DFT results

Within r2SCAN+rVV10, from the Fermi surface, Lu$_2$Ni$_2$Pb (space group I4$_1$/amd) is found to have a direction-averaged plasma frequency of 4.64 eV.

Within rev-vdW-DF2, BaPdBr$_6$ (space group R$\bar{3}$) is found to have a theoretical density of 5.20 g cm⁻³.

Within DFT (PBEsol), Sc$_2$PtAu (space group P4/mmm) is found to have a calculated band gap E$_g$ of 0.0 eV.

Mg$_4$As$_2$N (space group I4/mmm) was studied in r2SCAN meta-GGA, where its ρ(300 K) for 8 nm × 8 nm wire from r2SCAN equals 78.6 μΩ-cm.

Ba$_2$ScF$_7$ (space group Immm) was studied in r2SCAN meta-GGA, where its calculated band gap E$_g$ equals 5.8 eV.

Y$_2$FeN$_3$ (space group Immm) was studied in r2SCAN meta-GGA, where its conduction-band effective mass equals 0.44 m0.

Within r2SCAN+rVV10, CaNiN (space group P4$_2$/mmc) is found to have a theoretical density of 4.32 g cm⁻³ and an E$_{coh}$ per atom of 4.76 eV atom⁻¹.

BiTh2AsN2 (space group Amm2) was studied in r2SCAN+rVV10, where its E$_{form}$ equals -1.5 eV atom⁻¹.

LaBr$_4$O$_2$(ClO$_2$) (space group P$\bar{1}$) was studied in r2SCAN meta-GGA, where its ion-clamped dielectric constant equals 4.31.

Within HSE06 hybrid DFT, Fr2GeF6 (space group Fm-3m) is found to have an E$_{form}$ of -2.9 eV atom⁻¹.

Within r2SCAN+rVV10, RbSn2F5 (space group Cm) is found to have a theoretical density of 4.73 g cm⁻³, a decomposition energy ΔE$_d$ (compound minus competing phases) of 107 meV atom⁻¹ and an E$_{coh}$ per atom of 4.05 eV atom⁻¹.

Within r2SCAN, of the electrons alone, at long wavelengths, PrYCl$_6$ (space group P$\bar{6}$) is found to have a RI of 1.896 and a double refraction of 0.081.

Within r2SCAN+rVV10, Na$_2$MgSnTe$_4$ (space group I$\bar{4}$) is found to have an atomic volume of 36 Å³ per atom.

Within BEEF-vdW, AlPS (space group Pnma) is found to have an atomic volume of 23 Å³ per atom.

fluorite-type PtGa$_2$ was studied in DFT (PBEsol), where its atomic volume equals 17 Å³ per atom. Measurements on PtGa2 (Fm-3m) find a volume of 17.21 Å³/atom (diffraction).

Within r2SCAN+rVV10, K$_2$Li$_2$Be$_3$F$_{10}$ (space group Fdd2) (remark: without LO-TO splitting) is found to have an ω$_{max}$(Γ) of 988 cm-1.

Within PET-OMAD, Reuss's bound at 300 K (on a structure that the potential relaxed and DFT didn't), TiTa2Re (space group Fm-3m) is found to have a MLFF Reuss bound on the bulk modulus at T = 300 K of 196 GPa.

Within HSE06 hybrid DFT, NaTlF$_4$ (space group P4/mmm) is found to have a calculated direct gap E$_g$^dir of 4.17 eV.

Within r2SCAN+rVV10, RaBaNH (space group R$\bar{3}$m) is found to have a pressure coefficient of the mean refractive index of 32.25 10⁻³ per GPa, a maximum stress-optic coefficient of 73.6 per TPa, a largest longitudinal-mode acousto-optic figure of merit of 96.4 10⁻¹⁵ s³/kg and a Brillouin figure (n⁷p²/ρv)_max of 3604.1 10⁻⁹ m² s/kg.

Within the Wannier-Mott model (on r2SCAN's masses and permittivity), SnI2 (space group C2/m) is found to have an exciton Bohr radius (Wannier-Mott model) of 14.0 angstrom and a Wannier–Mott exciton Rydberg energy Ry* of 0.070 eV.

Within r2SCAN meta-GGA, TiFeCo$_2$ (space group Fm$\bar{3}$m) is found to have an E$_{form}$ of -0.3 eV atom⁻¹.

Na2HgI4 (space group P-4m2) was studied in HSE06 hybrid DFT, where its magnetic moment equals 0.0 Bohr magnetons per atom.

Within r2SCAN meta-GGA, LaLuZn$_2$ (space group Fm$\bar{3}$m) is found to have an E$_{form}$ of -0.3 eV atom⁻¹.

demicheleite-(Cl) (BiSCl) was studied in r2SCAN+rVV10, where its atomic volume equals 24 Å³ per atom. When BiSCl (Pnma) is measured, the volume is 25.79 Å³/atom (diffraction).